DFT results

Formula; Symmetry; Functional; Calculated VBM–CBM gap [eV]; observed
SrGeOSe₂; P2₁2₁2₁; r2SCAN meta-GGA; 2.91; band gap 3.16 eV (UV-vis diffuse reflectance)
ThSiS; I4/mmm; r2SCAN meta-GGA; 0.00; -
Mn₇CuSi₁₃ (manganese copper silicide); Cc; HSE06 hybrid DFT; 1.16; -
In₃Se₂Cl₅; P3; HSE06+D3; 3.16; -
BeAl₂S₄ (beryllium aluminum sulfide); I4̄; r2SCAN+rVV10; 3.29; -
FeSi₄P₄; P1; HSE06 hybrid DFT; 1.87; band gap 1.18 eV (powder, diffuse reflectance)
TlLaCd₃Se₅ (thallium lanthanum cadmium selenide); R3m; DD-r2SCANH with spin-orbit coupling; 1.91; -
ThAsF; P4/nmm; r2SCAN meta-GGA; 0.00; -
K₃CuAu₂As₂ (potassium copper gold arsenide); C2/m; HSE06 hybrid DFT; 1.38; -
intermetallic Mg₃Ir; P6₃/mmc; DFT (PBE); 0.00; -
cubic Laves phase Zn₂Zr; -; DFT (PBEsol); 0.00; band gap 0 eV (a metal, no gap)
K₂ZnI₄ (potassium zinc iodide); P2₁; r2SCAN meta-GGA; 3.81; -
intermetallic MgIr₂Sn; Fm3̄m; r2SCAN meta-GGA; 0.00; -
InHg₂Se₃I; P2₁; DD-RSH-CAM with spin-orbit coupling; 1.48; -
RbScCl₄ (rubidium scandium chloride); Cmcm; r2SCAN+rVV10; 3.31; -
GaAlTe₃ (gallium aluminum telluride); Cc; DD-r2SCANH with spin-orbit coupling; 1.71; -
Ti2GeN4; Fd-3m; HSE06 hybrid DFT; 0.00; -
Tl₂Ba₃I₈ (thallium barium iodide); C2; DD-r2SCANH with spin-orbit coupling; 4.39; -
natroxalate (Na₂C₂O₄); -; HSE06 hybrid DFT; 5.19; -
KSnTaS5; P1; HSE06 hybrid DFT; 2.27; -
Cs₂ZrO₃ (cesium zirconium oxide); Cmcm; GW (G0W0@r2SCAN); 6.16; -
NaSbO₂; C2/c; HSE06 hybrid DFT; 2.64; -
LiZnI₅ (lithium zinc iodide); Cm; HSE06 hybrid DFT; 2.13; -
Lu4Nb3VO16; C2; G0W0 with spin-orbit coupling; 4.76; -